Formula & Space group & System & Functional & Calculated band gap [eV] & observed \\
\hline
Mg2GaSbN4 & Pmn21 & - & DD-r2SCANH with spin-orbit coupling & 3.2 & - \\
VGe₂ & P6₂22, no. 180 & - & DFT-r2SCAN & 0.0 & - \\
FeTiTaO₆ & P4₂nm, no. 102 & - & r2SCAN+U & 2.4 & - \\
stannite-type Ag₂ZnSnS₄ & - & - & DD-r2SCANH with spin-orbit coupling & 1.5 & - \\
ZnBeSi₂N₄ & Pc, no. 7 & - & DFT-HSE06 & 6.0 & - \\
AgInSeS & I2₁2₁2₁, no. 24 & - & an optimally tuned hybrid with spin-orbit coupling & 1.6 & - \\
CaCuSF & P4/nmm, no. 129 & - & DFT-HSE06 & 2.8 & - \\
KSrNb₂O₆F & Immm, no. 71 & - & DD-r2SCANH with spin-orbit coupling & 4.7 & - \\
Ba₃MoO₆ & R3̄, no. 148 & - & DFT-HSE06 & 3.8 & - \\
Ba₃SbBO₃ & P6₃/mmc, no. 194 & - & DFT-HSE06 & 2.4 & - \\
zircon-type HfSiO₄ & - & - & HSE06 with spin-orbit coupling & 7.2 & HfSiO4 (amorphous): band gap = 6.0 eV \\
K2TeS2 & Cmc21 & - & DD-RSH-CAM with spin-orbit coupling & 2.2 & - \\
Ag₂HgSnTe₄ & I4̄, no. 82 & - & r2SCANh & 0.6 & - \\
Li₂Se₂ & P1̄, no. 2 & - & DFT-HSE06 & 1.5 & - \\
cubic antiperovskite Mg₃SbN & - & - & r2SCAN+rVV10 & 1.2 & Mg3SbN (Pm-3m): smallest direct gap = 1.3 eV (film, 295 K, optical absorption onset) \\
Ti₃Sn₂O₁₀ & Cmm2, no. 35 & - & DFT-r2SCAN & 2.2 & - \\
stannite Cu₂HgSiTe₄ & I4̄2m, no. 121 & - & r2SCAN+rVV10 & 0.3 & - \\
Mg₅Pd₂In₄ & P2₁/c, no. 14 & - & DFT-r2SCAN & 0.0 & - \\
In₅Se₅Br & Pmn2₁, no. 31 & - & G0W0 with spin-orbit coupling & 1.4 & - \\
Cu₂ZnSiSe₃S & Cm, no. 8 & - & DD-r2SCANH with spin-orbit coupling & 1.8 & - \\
Sr₂Cu₂ZnO₂S₂ & I4/mmm, no. 139 & - & HSEsol & 2.3 & band gap = 2.5 eV \\
Na₂ZnPtO₄ & P2/m, no. 10 & - & G0W0 with spin-orbit coupling & 3.2 & - \\
Bi₂O₂(TeO₃) & Aem2, no. 39 & - & PBE0 & 4.3 & band gap = 3.21 eV \\
Ti2VO5 & Cmcm & - & DFT-HSE06 & 0.0 & - \\
ilmenite-type LiAsO₃ & - & - & DFT-HSE06 & 6.0 & - \\
Cs3NbO4 & Imm2 & - & DFT-HSE06 & 4.8 & - \\
ScInTe₃ & R3m, no. 160 & - & DFT-HSE06 & 1.2 & - \\
Cd2SnSiP4 & I-4 & - & r2SCANh & 2.1 & - \\
Ga₃BN₄ & P1, no. 1 & NSP calculation & DFT-r2SCAN & 2.8 & - \\
KAsO₃ & P1̄, no. 2 & - & an optimally tuned hybrid with spin-orbit coupling & 7.3 & - \\
Ag₂In₂SeS₃ & C2, no. 5 & - & DD-r2SCANH with spin-orbit coupling & 1.6 & - \\
Mg4SiS6 & Cc & - & DFT-r2SCAN & 3.3 & - \\